Calculated properties

When Hf2Ti2GeSi in P4mm is calculated with MACE-MPA-0 (machine-learned potential), the second-order elastic constant C44 is 88.02 GPa and the ν (Hill average) is 0.293. We ran r²SCAN on intermetallic Mg6Hf2ZrIn3 in C2/m and found that its DOS near EF (about ±0.4 eV) is 0.414 states/eV per atom. When Hg6ZnS2Se5 in R3m is calculated with HSE06, the E_form is -0.36 eV atom⁻¹. We ran PBEsol on Be2STe in I-42d (remark: doubtful) and found that its CBM effective mass is 0.34 mₑ. When intermetallic W2IrAg in Pmmm is calculated with optB88-vdW, the E_form is 0.24 eV atom⁻¹. We ran PBEsol on α-SnS in Pnma and found that its lowest zone-centre optic mode frequency (negative when imaginary) is 37.91 cm^-1. When scandium gallium nitride (Sc4GaN5) in R-3m is calculated with PBEsol, the lowest zone-centre optic mode frequency (negative when imaginary) is 100.7 cm^-1. When KTlI2 in R3m (+1.5% uniaxial strain along [11-20]) is calculated with HSE06, the calculated bandgap is 3.60 eV. As measured, unstrained TaNO (C2/m) has an optical gap of 2.15 eV (roughly, at an unstated temperature). We ran HISS+SOC on γ-TaNO (-1.5% uniaxial strain along [001]) and found that its calculated bandgap is 4.04 eV. In experiments on In2S3 (I41/amd), the electronic permittivity is 6.5. In experiments on In2S3 (γ, P-3m1), the refractive index is 2.84 (300 K, Sb-doped). When indium sulfide (In2S3) in Fddd is calculated with r²SCAN, the lowest zone-centre optic mode frequency (negative when imaginary) is 44.31 cm^-1, the average ε∞ is 7.175 and the n∞ (orientational average) is 2.679. In experiments on BaAlBO3F2 (P-62c), the optical gap is 7.52 eV (UV absorption edge). We ran HSE06 on BaAlBO3F2 in P63/m and found that its calculated Eg (direct) is 8.520 eV. When Na5BrI4 in I4/mmm is calculated with PBEsol, the hole eff. mass (directional harmonic avg.) is 0.910 mₑ, the G_VRH is 9.56 GPa, the Hill Young's modulus EH is 24.28 GPa, the second-order elastic constant C11 is 29.60 GPa and the second-order elastic constant C12 is 15.10 GPa. We ran PBEsol on GaVO4 in Cmcm and found that its calculated bandgap is 3.12 eV. We ran PBEsol on intermetallic WRu3 in P4/mmm and found that its E_form is 0.11 eV atom⁻¹. When Be3Zn5S5Se3 in P3m1 is calculated with r²SCAN, the crystallographic density Dx is 4.145 g/cm³, the mean distance to the closest neighbouring atom is 2.245 Å, the lattice constant a is 3.750 Å, the lattice constant c is 24.70 Å and the ⟨d⟩ from the Be site to its 4 NNs is 2.214 Å. We ran rVV10 on Ge3Si in Pmma (+1.5% biaxial strain in the (010) plane) and found that its lowest zone-centre optic mode frequency (negative when imaginary) is 67.47 cm^-1. We ran LDA on CoAlSi in F-43m and found that its lowest zone-centre optic mode frequency (negative when imaginary) is 301.2 cm^-1. We ran HSE06 on In7N2P4As in R3m (-1.5% uniaxial strain along [11-20]) and found that its calculated Eg (direct) is 0.264 eV, its strain energy is 1.091 meV per atom and its uniaxial stress (tension positive) is -1.374 GPa. We ran PET-OMat-S (machine-learned potential) on W2IrNiCu2Al2 in P-4m2 (remark: doubtful: it relaxed to a cell whose proportions differ from the given one's by over 8%) and found that its G_VRH is 45.11 GPa, its Hill Young's modulus EH is 125.7 GPa, its second-order elastic constant C11 is 248.3 GPa, its second-order elastic constant C12 is 142.6 GPa, its second-order elastic constant C13 is 193.0 GPa and its second-order elastic constant C33 is 229.5 GPa. We ran PBEsol+DMFT on intermetallic Ca2PdNiZn in Imm2 and found that its largest persistent d-electron local moment in the paramagnet is 0.032 Bohr magnetons, its largest instantaneous d-shell magnetic moment is 0.862 Bohr magnetons and its effective mass enhancement is 1.080. When platinum boride (Pt2B) in P63/mmc is calculated with HSE06, the DOS near EF (about ±0.2 eV) is 0.487 states/eV per atom. We ran HSE06 on intermetallic Sc2ZnCdSn2 in Amm2 and found that its calculated bandgap is 0.00 eV. When MgSbSe2I in C2/m (+1.6% uniaxial strain along [100]) is calculated with r²SCAN, the lowest zone-centre optic mode frequency (negative when imaginary) is 38.79 cm^-1, the average ε∞ is 7.620 and the n∞ (orientational average) is 2.760. When strontium copper oxide (SrCu2O2) in I41/amd (+0.8% uniaxial strain along [110]) is calculated with r2SCAN+D4 (remark: doubtful: the differences between the cells may be largely numerical noise or rounding), the average ε∞ is 5.581.